| Crystal | Space group | Case | Method | Remark | Result | expt. |
|---|---|---|---|---|---|---|
| Pb6Zr3Ti3O17Cl | No. 8 | - | PBEsol+U | doubtful | largest spin moment on one atom 0.003 μB | - |
| SrCd2P2 | No. 164 | (0001) surface plane, film thickness 22.0 Å | HSE06@PBE | - | calculated band gap 1.4 eV | SrCd2P2 (P-3m1): band gap 1.29 eV (a direct gap, at 298 K, by photoluminescence, on a powder) |
| Sc2TiSiO7 | Cm | neutral O vacancy (site 3 of 5), 33-atom cell, from the pure elements | DFT-LDA | doubtful: it includes the strain energy of another functional's geometry | formation energy 6.3 eV | - |
| TaVNb2S8 | - | sheet | GGA-PBEsol | - | net magnetic moment 0.1 μB/atom | - |